ordered SrHf₀.₅Ti₀.₅O₃ [Pmm2] by MACE-MPA-0 (machine-learned potential) (remark: without LO-TO splitting) → highest Γ-point phonon frequency 776 cm^-1
HgBaSe₂ [R3̄m] by r²SCAN → atomic volume 44.1 A^3/atom; vs observed: HgBaSe2 (Pmc21): volume 30.76 Å³/atom (153 K, diffraction)
ordered SrHf₀.₅Zr₀.₅O₃ [I4/m], +1.6% biaxial (001) strain at constant perpendicular cell length by LDA → electron band mass 0.62 m₀
β-Si3N4 [P63/m] by GGA-PBE → electron band mass 0.50 m₀; vs observed: Si3N4 (amorphous): electron mass 0.5 m_e (film, approximate value)
zirconium mononitride [P6₃/mmc] by rev-vdW-DF2 → atomic volume 12.0 A^3/atom; vs observed: ZrN (Fm-3m): volume 11.99 Å³/atom (diffraction)
ordered Hf₀.₇₅Zr₀.₂₅Se₂ [Pmm2] by GGA-PBE → E_form -1.04 eV atom⁻¹
Zn₃S₂Se [C222], under uniaxial strain of +2.4% in the [010] direction, other dimensions fixed by HSE06@PBE → calculated E_g^dir 1.784 eV
ordered Hf₀.₅Ti₀.₅N [P4/mmm] by GGA-PBE → wavenumber of the lowest-lying optical phonon at the Brillouin zone centre (negative if imaginary) 203.8 cm^-1